Crystal	Space group	System	Method	Result	measured
Ti3Ta2N4	C2/m, no. 12	at a pressure of 4 GPa	GGA-PBEsol	cell volume per atom 10.5 Å^3/atom	-
AgAuGeO2	C2/c, no. 15	-	HSE	theoretical lowest direct bandgap 1.913 eV	-
Ti2FeAuCo2Al2	P-4m2, no. 115	biaxially strained by -0.75% in the (001) plane	GGA-PBEsol	DOS within ~0.4 eV of E_F 0.538 states/eV per atom; maximum local spin moment 0.979 μB; strain energy 0.968 meV/atom; ⟨σ_∥⟩ (tension positive) -1.714 GPa	-
Sr2SnO4 (strontium orthostannate)	P21/c, no. 14	-	optB88-vdW	theoretical VBM–CBM gap 2.54 eV	Sr2SnO4 (Cmce): optical gap 4.6 eV (roughly, at an unstated temperature, by optical absorption)